At the GGA-PBEsol level, monoclinic Ag1 Cu5 Ni2 (C2/m) (-2% biaxial strain parallel to (010)) shows a computed VBM–CBM gap of 0.00 eV.
At the SevenNet-0 (machine-learned potential) level, ScHfTaO6 (P-31c) shows a G_Hill of 72.39 GPa, an E_VRH of 187.5 GPa, a single-crystal elastic constant C11 of 303.4 GPa, a single-crystal elastic constant C12 of 140.9 GPa, a single-crystal elastic constant C13 of 103.0 GPa and a single-crystal elastic constant C33 of 162.6 GPa.
According to GGA-PBEsol, tetragonal Al1 Cs2 H5 (P4/mmm) (remark: doubtful) has a direction-averaged hole mass mh (harmonic mean) of 0.867 mₑ.
At the HSE06 hybrid DFT level, orthorhombic Sn2 Ta1 (Fddd) shows a density of electronic states g(E) within roughly 0.4 eV on either side of the Fermi level of 0.407 states/eV per atom.
At the vdW-DF level, thiourea (CH4N2S) (Pnma) (at 8 GPa) (remark: doubtful) shows a direction-averaged hole mass mh (harmonic mean) of 1.004 mₑ.
At the r2SCAN meta-GGA level, Nb3Au2 (I4/mmm) (+0.5% biaxial strain in the (001) plane) shows a perpendicular strain ε⊥ along the (001) normal of -0.475 %.
Experiment gives unstrained Pt1 Sn4 (orthorhombic Pt1 Sn4 type, Ccce) a band gap of 0 eV (metallic, no gap). According to r2SCAN meta-GGA, orthorhombic Pt1 Sn4 (Ccce) (sheared by +1.5% between the [010] and [001] axes) has a computed VBM–CBM gap of 0.00 eV.
At the AM05 level, monoclinic AlNbO4 (uniaxial strain ε = -0.8% along [010]) (remark: doubtful) shows a conduction-band effective mass of 1.27 mₑ.
At the SevenNet-l3i5 (machine-learned potential) level, Cs2InF5 (P4/mmm) shows a ΔEf of -2.76 eV atom⁻¹.
According to r2SCAN+D3(BJ), monoclinic C5 Fe1 O5 (C2/c) has a minimum first-shell coordination distance d_min of C of 1.140 angstrom and a d_max from C to its first coordination shell of 1.145 angstrom.
At the GGA-PBEsol level, triclinic Ga2 Mg3 N8 P2 Zn1 (P1) shows a volume of 10.9 Å³/atom.
At the DFT-LDA level, monoclinic C18H8O4 (P2_1/c) (remark: doubtful: it includes the strain energy of another functional's geometry) shows a ΔEf of -0.16 eV atom⁻¹.
At the HSE06+D3(BJ) level, triclinic C10H2F4O2S (P-1) (at 2 GPa) shows a lowest zone-center optical phonon frequency (negative if imaginary) of 58.01 cm-1.
According to r2SCAN meta-GGA, tetragonal Ag1 Pt4 Sb3 Sr2 (P-4m2) (remark: doubtful) has a density of electronic states g(E) within roughly 0.2 eV on either side of the Fermi level of 0.362 states/eV per atom.
At the rSCAN level, tetragonal Au1 Cu1 I6 K2 (I4/mmm) (remark: doubtful: it includes the strain energy of another functional's geometry) shows a ΔEf of -0.86 eV atom⁻¹.
According to HSE06 hybrid DFT, orthorhombic Ni5 Ti1 (Cmmm) (-1.5% biaxial strain parallel to (001)) has a volume of 10.9 Å³/atom.
At the HLE16 level, orthorhombic Ge1 Hg1 Se4 Sr1 (Ama2) (at 3 GPa) shows a direction-averaged hole mass mh (harmonic mean) of 0.774 mₑ.
According to GGA-PBEsol, monoclinic Se4 Ta1 V1 (P2/c) has a ΔEf of -0.65 eV atom⁻¹.
According to rev-vdW-DF2, orthorhombic Cu2 Pb1 Se2 Te1 (Imm2) has a density of electronic states g(E) within roughly 0.2 eV on either side of the Fermi level of 0.625 states/eV per atom.
According to r2SCAN+D3(BJ), orthorhombic Cu1 F4 Pt1 (Immm) ([100] axis strained by +3%, remaining dimensions unchanged) has a magnetic moment per atom of 0.11 μB/atom.
At the r2SCAN meta-GGA level, cubic Mn1 S4 Zr2 (Fd-3m) (without spin polarization) (remark: doubtful: it includes the strain energy of another functional's geometry) shows an energy relative to the FM-initialized state of 2484 meV per Mn atom.
According to r2SCAN meta-GGA, orthorhombic Co3 Cr2 Ir3 (Fmmm) (uniaxial strain ε = +1.5% along [100]) (remark: doubtful) has a magnetic moment per atom of 0.04 μB/atom.
At the r2SCAN+rVV10 level, cubic Cu7 Rh1 (Fm-3m) (-1% biaxial strain parallel to (001)) shows a volume of 11.6 Å³/atom.
According to PET-MAD-S 1.6 (machine-learned potential), monoclinic As3 Bi1 Se6 (P2_1/m) has a volume of 27.4 Å³/atom.
According to DFT-LDA, rhombohedral Cl6 K1 Li1 Pb2 (R3) has a volume of 26.8 Å³/atom.
At the DFT-LDA level, 1T-PdSe2 (P-3m1) (started as C2/m) shows a density of electronic states g(E) within roughly 0.2 eV on either side of the Fermi level of 0.419 states/eV per atom and a ⟨vF⟩ of 5.571 10⁵ m/s.
At the OFR2 level, tetragonal F4 La2 Se2 Sr1 (I4/mmm) (keeping the SrLa2S2F4 lattice) shows a computed VBM–CBM gap of 1.48 eV.
At the optB88-vdW level, tetragonal Ag3 F7 Zn2 (I4/mmm) (at 4 GPa) shows a conduction-band effective mass of 0.40 mₑ.
At the PET-OMAD-S (machine-learned potential) level, VTa8 (I4/mmm) shows a single-crystal elastic constant C44 of 28.09 GPa, a νH of 0.423, a polycrystalline P-wave velocity of 3.640 km s⁻¹, a polycrystalline shear wave velocity of 1.327 km s⁻¹ and a Debye temperature derived from elastic moduli of 173.8 K.
At the GGA-PBEsol level, tetragonal Co1 Mo8 (I4/mmm) shows a volume of 14.9 Å³/atom.
According to GGA-PBEsol, Mg4ZnHgAs4 (P3m1) (-4.5% uniaxial strain along [0001]) has a volume of 20.2 Å³/atom.
According to TM, trigonal N2 Se1 Ti2 (P-3m1) (keeping the Ti2N2S lattice) has a computed VBM–CBM gap of 0.00 eV.